Simulation summary

Formula	Symmetry	Case	Method	Remark	Result	measured
GeSb2Te4	R3m, rhombohedral	Au at the Ge position, 1 in 4	SCAN	doubtful: it includes the strain energy of another functional's geometry	substitution energy 0.21 eV	-
TiSiC2	P6_3mc, hexagonal	-	PBE	doubtful: it includes the strain energy of another functional's geometry	ΔE_f -0.11 eV/atom	-
Ba3CaZr4O12	P-42m, tetragonal	-	HSE03	doubtful: it includes the strain energy of another functional's geometry	E_mix (ref. BaZrO3 and CaZrO3, both I4/mcm) 19.59 meV/atom	-
Ge7Si	Amm2, orthorhombic	neutral Ge vacancy (site 1 of 5), 32-atom cell	PBE	-	avg. 1NN radial relaxation around the defect (+ outward, − inward) -0.249 Å; largest displacement magnitude among host-lattice atoms 0.393 Å	-
CdHgZn2S4	Pm	-	Stillinger-Weber (force field)	-	average volume per atom 22.2 A^3/atom	-
rhombohedral ZnIn2S4	-	-	LDA	-	average volume per atom 22.0 A^3/atom	volume = 22.65 Å³/atom (diffraction)
Ge4STe2Se	-	sheet	revTPSS	doubtful: it includes the strain energy of another functional's geometry	mixing enthalpy ΔH_mix with respect to Ge4SSe3 and Ge4STe3 in the same 2D structure 3.208 meV/atom	-
Ga6N5P	Cm	neutral Ga vacancy (site 2 of 6), 24-atom cell	HSEsol	doubtful: the moment doesn't fit the electron count, so bands are partly filled on this k-mesh	calculated width of the largest electronic gap close to E_F 0.309 eV; calculated ε(lowest unoccupied) − ε(highest occupied) 0.000 eV; total spin magnetic moment of the cell 2 μB; largest local magnetic moment (spin contribution) 0.497 μB	-
CdHgSTe	R3m	(11-20) surface, 8.7 Å film	HSE06	-	ionisation energy 5.85 eV	-
TiNbSi4(0 1 0)	Amm2, orthorhombic	3.5 Å film	PBE	doubtful: it includes the strain energy of another functional's geometry	surface formation energy 2.04 J/m²	-
HfZrSe4	C2/m, monoclinic	isolated sheet, 2 layers	LDA	-	electron affinity χ 5.42 eV	-
Ga2ScInO6	P1, triclinic	-	r2SCAN	-	ΔE_f -2.35 eV/atom	-